Computed values

Ba3B2N4 in Pm-3m by DFT-r2SCAN -> volume per atom 19.4 Å^3/atom; vs lab value: Ba3B2N4 (P212121): volume = 19.25 Å³/atom (diffraction)
Sc2Hf5TiN8 in P4/mmm by DFT (LDA) -> volume per atom 10.8 Å^3/atom
SrBeF4 in Cmcm by DFT-r2SCAN -> volume per atom 13.8 Å^3/atom
Ba4PtCu3 in Amm2 by DFT-r2SCAN -> volume per atom 31.8 Å^3/atom
Co3AlB in Pm-3m by DFT-r2SCAN -> volume per atom 10.5 Å^3/atom
LiThO2 in R-3m by DFT-r2SCAN -> volume per atom 13.8 Å^3/atom
RbBiO3 in R-3 by DFT-r2SCAN -> volume per atom 18.4 Å^3/atom
TiTaC2 in I4_1/amd by DFT-r2SCAN -> volume per atom 10.6 Å^3/atom